At the HSE06 hybrid DFT level, scheelite lutetium niobate (space group I41/a, tetragonal) shows a calculated band gap of 5.50 eV.

At the GGA-PBEsol level, YPdAg4 (space group F-43m, cubic) (in the unit cell of CaPdAg4) shows a near-Fermi-level density of states (DOS, window half-width ≈ 0.2 eV) of 0.627 states/eV per atom, a free-carrier plasma energy averaged over all directions of 4.627 eV and a ρ_0λ averaged over transport directions of 12.63 10⁻¹⁶ Ω m².

At the DFT-LDA level, rock-salt PbTe (space group Fm-3m) (+3.6% uniaxial strain along [111]) shows a lowest optical-branch frequency at the BZ center (negative for an imaginary mode) of 35.91 cm^-1.

At the DFT-LDA level, LiZnCl3 (space group Cmc21) (remark: without LO-TO splitting) shows a maximum zone-center phonon frequency (no LO-TO splitting) of 368 cm^-1.

At the GGA-PBEsol level, Sc2NiAs (space group Amm2, orthorhombic) shows an E_form of -0.95 eV/atom.

According to GGA-PBEsol, TiCu2Sn (space group P4/mmm) (on the lattice of TiCu2Ge) has a near-Fermi-level density of states (DOS, window half-width ≈ 0.2 eV) of 0.658 states/eV per atom, a Fermi-surface average of v_F of 3.386 10⁵ m/s, a free-carrier plasma energy averaged over all directions of 4.411 eV, an intraband plasma energy for polarisation parallel to the basal plane of 4.624 eV, a c-axis Drude plasma frequency of 3.951 eV and a ρ_0λ averaged over transport directions of 11.16 10⁻¹⁶ Ω m².

At the rVV10 level, HfZrPtSe6 (space group P3m1) (+2.25% shear strain between [11-20] and [1-100]) shows a near-Fermi-level density of states (DOS, window half-width ≈ 0.2 eV) of 0.099 states/eV per atom, a strain energy of 1.738 meV/atom and a stress in shear of 1.000 GPa.

At the r2SCAN meta-GGA level, Ba2HfPdO6 (space group Fm-3m, cubic) shows a K_0 of 170 GPa.

At the PET-OMat-S (machine-learned potential) level, LiTlCd2F4Cl2 (space group I4mm, tetragonal) (under an applied pressure of 1 GPa) (remark: without LO-TO splitting) shows a maximum zone-center phonon frequency (no LO-TO splitting) of 434 cm^-1.

Experiment gives TiBr3 (R-3) at ambient pressure a volume of 28.21 Å³/atom (diffraction). According to rVV10, β-titanium tribromide (under an applied pressure of 2 GPa) has a cell volume per atom of 25.7 Å^3/atom.

According to r2SCAN meta-GGA, Ca2Co4B4ON (space group Cmmm, orthorhombic) ([100] axis strained uniaxially by -2.4%) has a unit-cell parameter a of 4.762 Å, a unit-cell parameter b of 10.39 Å, a lattice parameter c of 4.894 Å, a D_calc of 5.338 g/cm^3, an average nearest-neighbor distance ⟨d_NN⟩ of 1.818 Å and a minimum first-shell coordination distance d_min of O of 1.567 Å.

At the r2SCAN meta-GGA level, cadmium nitride (space group C2/m, monoclinic) shows a lowest optical-branch frequency at the BZ center (negative for an imaginary mode) of 40.33 cm^-1.

According to r2SCAN meta-GGA, ZrNbV4 (space group F-43m, cubic) ([111] axis strained uniaxially by +0.5%) (remark: without LO-TO splitting) has a maximum zone-center phonon frequency (no LO-TO splitting) of 286 cm^-1.

According to mBJ, AgIn2PSe2 (space group I-4m2) has a m_e* of 0.14 m0.

Measurements on ZnSe (F-43m) find a band gap of 2.58 eV (298 K). According to DFT-LDA, zinc-blende ZnSe (space group F-43m, cubic) has a calculated min. direct gap of 1.282 eV.

According to B3LYP, Ga4AsPSb2 (space group I-4, tetragonal) ([100] axis strained uniaxially by +0.5%) has a lowest optical-branch frequency at the BZ center (negative for an imaginary mode) of 75.18 cm^-1.

At the GGA-PBEsol level, MgMnNi4Au2N2 (space group I4/mmm, tetragonal) (remark: not the ground state) shows an E_form of -0.25 eV/atom.

According to TASK, Ru5IrNi3 (space group P31m, trigonal) has a near-Fermi-level density of states (DOS, window half-width ≈ 0.2 eV) of 1.311 states/eV per atom.

According to DFT-LDA, Al5N2P2As (space group Imm2) has a cell volume per atom of 15.6 Å^3/atom.

According to r2SCAN+rVV10+SOC, SnReS4 (space group Cm, monoclinic) has an E_form of -0.34 eV/atom.

According to HSE06 hybrid DFT, LuRhPtAu (space group Pmmm, orthorhombic) has a near-Fermi-level density of states (DOS, window half-width ≈ 0.2 eV) of 0.469 states/eV per atom, a Fermi-surface average of v_F of 5.243 10⁵ m/s, a Voigt–Reuss–Hill shear modulus of 76.09 GPa, an isotropic Young's modulus in the Voigt–Reuss–Hill (VRH) scheme of 198.5 GPa, a ν_VRH of 0.304 and a speed of sound (longitudinal, polycrystalline) of 4.056 km s⁻¹.

As measured, unstrained LiF (Fm-3m) has a volume of 8.17 Å³/atom (diffraction). According to GGA-PBEsol, lithium fluoride (space group Fm-3m, cubic) ((110) in-plane biaxial strain of -1.6%) has a cell volume per atom of 7.8 Å^3/atom.

At the r2SCAN+D3(BJ) level, InGaSe2Te (space group Cm, monoclinic) shows a cell volume per atom of 27.9 Å^3/atom.

At the HSE06 hybrid DFT level, Ru2Al3 (space group I4/mmm) shows a lowest optical-branch frequency at the BZ center (negative for an imaginary mode) of 149.6 cm^-1.